## tetragonal BaRhAl₄Si₂ (P4/mmm, tetragonal)
PET-OMat-S (machine-learned potential) results
shear modulus (Hill average): 51.46 GPa
Young's modulus (Hill average): 127.9 GPa
elastic constant C11: 148.4 GPa
elastic constant C12: 45.19 GPa
elastic constant C13: 57.60 GPa
elastic constant C33: 129.6 GPa

## tetragonal Sc₂ZnSi₂ (P4/mbm, tetragonal)
DFT-PBEsol results
lowest optical phonon at the zone centre (negative if imaginary): 83.80 cm⁻¹
resistivity from phonons at 300 K (in the basal plane): 19.93 μΩ cm
resistivity from phonons at 300 K (along c): 28.74 μΩ cm
electron-phonon coupling constant λ: 0.163
electrons' mean free path at 300 K: 14.53 nm

## tetragonal Ba₂PtAgN (P4/mmm, tetragonal)
WC results
volume: 25.0 Å³ per atom

## Ga4AsPSb2 (I-4), +1.5% uniaxial strain along [100]
DFT-r2SCAN results
volume: 25.0 Å³ per atom

## orthorhombic ScGaB₂N₄ (Cmmm, orthorhombic)
RPA@r2SCAN results
formation energy: 0.34 eV per atom

## ZrRhPt (P63/mmc), on the lattice of TiRhPt
DFT-HSE06 results
density of states within about 0.2 eV of the Fermi level: 0.404 states/eV per atom

## monoclinic InHgBi₂As₂ (Pm, monoclinic), lattice fixed to that of CdHgBi₂As₂
DFT-PBEsol results
calculated band gap: 0.00 eV

## tetragonal V₄CrMn (P4/mmm, tetragonal)
PET-OMat-S (machine-learned potential) results
remark: without LO-TO splitting
highest zone-center phonon frequency: 329 cm⁻¹

## monoclinic HfTaPt₁₀ (C2/m, monoclinic)
HSEsol results
volume: 15.3 Å³ per atom

## monoclinic Ru₂Ti₂CN (Pm, monoclinic)
WC results
calculated band gap: 0.00 eV

## rhombohedral CdAl₄As₄S (R3m, rhombohedral), (0001) biaxial strain, ε = +0.75%
DFT-r2SCAN results
remark: without LO-TO splitting
highest zone-center phonon frequency: 456 cm⁻¹

## Sr2AgAuCu2Si4 (C222)
SevenNet-l3i5 (machine-learned potential) results
volume: 19.0 Å³ per atom

## tetragonal LiYS₂ (I4₁/amd, tetragonal)
DSH results
calculated smallest direct gap: 3.524 eV

## rhombohedral PtNi₂Si₄ (R-3m, rhombohedral), external pressure of 9 GPa
DFT-r2SCAN results
remark: without LO-TO splitting
highest zone-center phonon frequency: 418 cm⁻¹

## rhombohedral B₂Al₅As₄Sb₃ (R3m, rhombohedral)
DFT-r2SCAN results
density: 4.284 g/cm³
mean distance to the nearest neighbour: 2.394 Å
lattice constant a: 3.988 Å
lattice constant c: 69.34 Å
mean distance from the B site to its 4 nearest neighbours: 2.369 Å

## WPt2Ni2 (C2/m)
DFT-PBEsol results
density of states within about 0.2 eV of the Fermi level: 0.775 states/eV per atom
shear modulus (Hill average): 114.1 GPa
Young's modulus (Hill average): 302.2 GPa
Poisson's ratio (Hill average): 0.324
longitudinal speed of sound in a polycrystal: 5.024 km/s
transverse speed of sound in a polycrystal: 2.565 km/s

## La8Se3S9 (Pm)
DFT-HSE06 results
density: 5.278 g/cm³
mean distance to the nearest neighbour: 2.914 Å
lattice constant a: 7.695 Å
lattice constant b: 4.165 Å
lattice constant c: 16.07 Å
β of the conventional cell: 90.05 °

## cubic K₂TiTaO₆ (Fm-3m, cubic)
DFT-r2SCAN results
volume: 12.4 Å³ per atom

## trigonal BaGa₂Si₂ (P-3m1, trigonal), lattice fixed to that of BaAl₂Si₂
DFT (LDA) results
density of states within about 0.2 eV of the Fermi level: 0.253 states/eV per atom

## hexagonal GaSe (gallium monoselenide) (P6₃/mmc, hexagonal), lattice fixed to that of GaS
evGW0@r2SCAN results
calculated smallest direct gap: 3.145 eV
lab value: unstrained GaSe (P63/mmc): smallest direct gap = 1.97 eV (powder, diffuse reflectance)

## MoGeO2 (R-3m)
rMS-RPBEl results
remark: doubtful
density of states within about 0.2 eV of the Fermi level: 0.332 states/eV per atom

## Pb2GeSi7 (R3m), on the lattice of Sn2GeSi7
SCAN+rVV10 results
calculated band gap: 0.00 eV

## TiO (P-62m), -2.4% biaxial strain in the (10-10) plane, other dimensions held
AM05+U results
calculated band gap: 0.00 eV

## rhombohedral CaInSeS (R3m, rhombohedral)
DFT-r2SCAN results
density: 4.477 g/cm³
mean distance to the nearest neighbour: 2.877 Å
lattice constant a: 4.071 Å
lattice constant c: 20.61 Å
mean distance from the In site to its 6 nearest neighbours: 2.927 Å